Simulation summary

[HSE06@PBE] ordered GeS0.25Se0.75 (space group No. 6), (001) in-plane biaxial strain of -2.4%: theoretical smallest direct gap = 1.142 eV
[GW (G0W0 from PBE)] diamond (carbon), +2% (001) biaxial strain, out-of-plane dimension fixed: theoretical smallest direct gap = 6.942 eV [measured: unstrained C (diamond, Fd-3m): smallest direct gap 7.3 eV]
[DFT-PBE] InSbSeTe2, 2D slab: theoretical smallest direct gap = 0.157 eV
[DFT-PBEsol] potassium iodide (space group No. 63): theoretical smallest direct gap = 3.650 eV [measured: KI (rocksalt, Fm-3m): band gap 6.3 eV (80 K, direct, Γ15(3/2)-Γ1 interband threshold, optical absorption)]
[mBJ] zinc-blende ZnSe (space group F-43m): theoretical smallest direct gap = 2.995 eV [measured: band gap 2.7 eV (zincblende, 298 K)]
[PBE+D3(BJ)] trigonal selenium (space group No. 154), uniaxial ε_[0001] = +2%, ε_⊥ = 0: theoretical smallest direct gap = 0.306 eV [measured: unstrained Se (P3221): smallest direct gap 1.95 eV (at an unstated temperature)]
[PBE+D3(BJ)] alpha-calcium pentafluoroaluminate, under +4.5% shear between [001] and [010]: theoretical smallest direct gap = 7.093 eV
[HSE06@PBE] cadmium metastannate (space group No. 12), (010) in-plane biaxial strain of -1%: theoretical smallest direct gap = 2.088 eV [measured: unstrained CdSnO3 (Pnma): band gap 3.0 eV (powder)]
[DFT-PBEsol] Si6Ge5Sn (space group No. 8), under +1.5% shear between [010] and [100]: theoretical smallest direct gap = 0.157 eV
[DFT (r2SCAN)] epsilon-iron monosilicide, +1.6% (001) biaxial strain, out-of-plane dimension fixed: theoretical smallest direct gap = 0.323 eV [measured: unstrained FeSi (cubic FeSi (B20), P213): smallest direct gap 0.07 eV (single crystal, 7 K, spectroscopic ellipsometry)]
[PBE0@PBE] alpha-Sr3P2O8 (space group R-3m): theoretical smallest direct gap = 8.700 eV
[HSE06@PBE] Li2BiNbO6 (space group No. 148), +1% (0001) biaxial strain, out-of-plane dimension fixed: theoretical smallest direct gap = 2.837 eV